Na2CN2 (space group C2/m) by HSE → theoretical smallest direct gap 4.421 eV
SrCaO2 (space group #141) by GGA-PBEsol → theoretical smallest direct gap 3.337 eV
InGaAl2P4 (space group R3m) by HSE → theoretical smallest direct gap 2.220 eV
Mg2Cd2HgTe5 (space group R3m) by HISS+SOC → theoretical smallest direct gap 1.253 eV
NaTaSe2 (space group P-6m2) by SCAN+rVV10 → theoretical smallest direct gap 1.376 eV
NaAg3HfS4 (space group #215), shear strain of +1.12% between the [001] and [110] directions by HSE → theoretical smallest direct gap 2.950 eV
NaBiZr2O6 (space group #44) by AM05 → theoretical smallest direct gap 3.428 eV
ScInPbCl6 (space group P312) by r2SCANh → theoretical smallest direct gap 4.005 eV
LaLuY2O6 (space group #6), [100] axis strained uniaxially by -1% by DD-RSH-CAM → theoretical smallest direct gap 6.746 eV
ScOBr (space group #129) by GW (G0W0@r2SCAN) → theoretical smallest direct gap 6.364 eV
GaVO4 (space group #82), at p = 4 GPa by HSE → theoretical smallest direct gap 5.087 eV
CuPt-ordered InAlP2 (space group #160), (0001) biaxial strain, ε∥ = -3%, ε⊥ = 0 by HSE → theoretical smallest direct gap 2.659 eV, energy relative to the unstrained cell 27.15 meV/atom, mean in-plane stress, positive in tension -6.555 GPa; vs expt.: In0.5Al0.5P (zincblende random alloy, F-43m): smallest direct gap = 2.6 eV (film, low-temperature optical absorption)
WMoS3Se (space group #156), at p = 4 GPa by GFN1-xTB (tight binding) → theoretical smallest direct gap 1.069 eV
SrRuZnH6 (space group #160), with the lattice vectors of SrRuCdH6 by r2SCAN+D3(BJ)+SOC → theoretical smallest direct gap 2.620 eV
AgNaSn2Cl6 (space group R3) by SCAN+rVV10 → theoretical smallest direct gap 3.806 eV
Pb2SSeTe2 (space group #5) by HSE (remark: doubtful: the k-points may have missed a band edge, or a crossing of bands) → theoretical smallest direct gap 0.319 eV